{"compound": "chalcopyrite cadmium silicon arsenide", "method": "r²SCAN", "ε_elec from r2SCAN": 11.07, "experiment": "electronic permittivity 11.6 (in the basal plane)"}
{"compound": "beta-HfNBr", "space_group": "R-3m", "method": "r²SCAN", "ε_elec from r2SCAN": 5.21}
{"compound": "NaLuO2", "space_group": "C2/c", "method": "r²SCAN", "ε_elec from r2SCAN": 3.52}
{"compound": "barium indate (Ba2In2O5)", "space_group": "Ima2, #46", "method": "r²SCAN", "ε_elec from r2SCAN": 4.17}
{"compound": "CdBr", "space_group": "P-3m1", "method": "r²SCAN", "ε_elec from r2SCAN": 4.68}
{"compound": "CsBi2F7", "space_group": "Immm, #71", "method": "r²SCAN", "ε_elec from r2SCAN": 2.74}
{"compound": "layered perovskite NaYTiO4", "space_group": "Pbcm, #57", "method": "r²SCAN", "ε_elec from r2SCAN": 4.03}
{"compound": "LiTlO2", "space_group": "I41/amd, #141", "method": "r²SCAN", "ε_elec from r2SCAN": 5.93}
{"compound": "Mg2AlO2(BO3)", "space_group": "P2/m", "method": "r²SCAN", "ε_elec from r2SCAN": 2.90}
{"compound": "PbBrF", "space_group": "P4/nmm", "method": "r²SCAN", "ε_elec from r2SCAN": 4.92}
{"compound": "lithium beryllium silicate (Li2BeSiO4)", "space_group": "Pc, #7", "method": "r²SCAN", "ε_elec from r2SCAN": 2.67}
{"compound": "cesium aluminum tungstate (CsAlW2O8)", "space_group": "P-3m1, #164", "method": "r²SCAN", "ε_elec from r2SCAN": 2.68}
{"compound": "Tl3SbO3", "space_group": "P21/c", "method": "r²SCAN", "ε_elec from r2SCAN": 6.42}
{"compound": "KHCO2", "space_group": "Cmcm", "method": "r²SCAN", "ε_elec from r2SCAN": 2.18}
{"compound": "Mo3S6Br2", "space_group": "Amm2, #38", "method": "r²SCAN", "ε_elec from r2SCAN": 8.04}
{"compound": "rubidium hydroxide (RbOH)", "space_group": "Pnma, #62", "method": "r²SCAN", "ε_elec from r2SCAN": 2.37}
{"compound": "indium(III) hydroxide (In(OH)3)", "space_group": "R-3, #148", "method": "r²SCAN", "ε_elec from r2SCAN": 3.01}
{"compound": "1T-germanium diiodide", "method": "r²SCAN", "ε_elec from r2SCAN": 7.13}
{"compound": "2H-MoS2", "space_group": "P63/mmc", "method": "r²SCAN", "ε_elec from r2SCAN": 11.58, "experiment": "electronic permittivity 6.2 (single crystal, along c, oscillator fit to polarized infrared reflectance)"}
{"compound": "Pb5O4I2", "space_group": "C2/m, #12", "method": "r²SCAN", "ε_elec from r2SCAN": 6.16}
{"compound": "boron arsenide (BAs)", "space_group": "R3m, #160", "method": "r²SCAN", "ε_elec from r2SCAN": 9.25}
{"compound": "Pb2HgO2Cl2", "space_group": "C2/m", "method": "r²SCAN", "ε_elec from r2SCAN": 4.96}
{"compound": "K3BrCl2", "space_group": "I4/mmm, #139", "method": "r²SCAN", "ε_elec from r2SCAN": 2.34}
{"compound": "cesium hexafluoroaurate (CsAuF6)", "space_group": "R-3m, #166", "method": "r²SCAN", "ε_elec from r2SCAN": 2.32}